Simulation summary

At the DFT-PBEsol level, Zr2V3Ir in R-3m, No. 166 shows a heat of formation of -0.4 eV/atom.
At the DFT-PBEsol level, Sc3RhIn3Si2 in P-62m, No. 189 shows a bulk elastic modulus of 105 GPa.
At the DFT-PBEsol level, FrInTe2 in P63/mmc, No. 194 shows a heat of formation of -0.5 eV/atom.
At the DFT-PBEsol level, BaSr2Ca3As6 in R32 shows a bulk elastic modulus of 44 GPa.
At the DFT-r2SCAN level, TaCu2 in P6/mmm (remark: without LO-TO splitting) shows a highest optical phonon frequency at Γ of 255 cm^-1.
According to DFT-r2SCAN, Hf4AuGaN2 in P-6m2, No. 187 has a calculated bandgap of 0.0 eV.
At the PBE0 level, CuCdGaS3 in Cm, No. 8 (+3% biaxial strain parallel to (001), zero out-of-plane strain) shows a calculated minimum vertical band gap of 1.902 eV.
At the r2SCAN+rVV10 level, Au5Ag in P4/mmm, No. 123 shows a heat of formation of 0.0 eV/atom.
According to DFT-PBEsol, ZrTi3Ag4In4 in P-43m has a shear modulus (VRH average) of 36.35 GPa, a VRH Young's modulus of 97.33 GPa, a highest Γ-point phonon frequency of the simulation cell of 218.1 cm^-1, an energy of mixing ΔE_mix (reference states: ZrAgIn and TiAgIn, both in space group F-43m) of 7.404 meV per atom, a Poisson's ratio (Hill) of 0.339 and a polycrystalline longitudinal elastic wave velocity vl of 4.462 km/s.
At the PBEsol on HSE06 bands + SOC level, MgZn2S3 in P3m1, No. 156 (under biaxial strain of -0.5% in the (0001) plane) shows an isotropically averaged electron mobility μe at 300 K of 352.1 cm² V⁻¹ s⁻¹, a mean μe in the strained plane at 300 K of 356.2 cm² V⁻¹ s⁻¹, a mobility of electrons along the normal to the strained plane at T = 300 K of 343.7 cm² V⁻¹ s⁻¹, an isotropically averaged hole mobility (T = 300 K) of 23.43 cm² V⁻¹ s⁻¹, a 300 K average hole mobility in the plane of the applied strain of 32.09 cm² V⁻¹ s⁻¹ and a hole drift mobility perpendicular to the plane of strain (T = 300 K) of 6.123 cm² V⁻¹ s⁻¹.
According to BEEF-vdW, PdNi2AuSn2 in Cmmm, No. 65 has a volume of 19 Å³/atom.
According to SG4, α-VIr in Cmmm, No. 65 (-1% uniaxial strain parallel to [100]) has a ⟨vF⟩ of 2.672 10⁵ m/s, an E_strained − E_unstrained of 1.160 meV per atom and a uniaxial stress (tension positive) of -2.976 GPa.
According to DFT-PBEsol, B2 zirconium cobalt (remark: not the ground state) has a volume of 15 Å³/atom. When it is measured, the volume is 16.09 Å³/atom (diffraction).
According to DFT-PBEsol, BaFI in P-6m2, No. 187 (remark: without LO-TO splitting) has a highest optical phonon frequency at Γ of 244 cm^-1.
According to BEEF-vdW, Sc3Ir3Rh3AlGa2 in Imm2, No. 44 has a heat of formation of -0.9 eV/atom.
According to rVV10, Hf2Se3Te in Cm, No. 8 (pressure: 2 GPa) has a volume of 26 Å³/atom.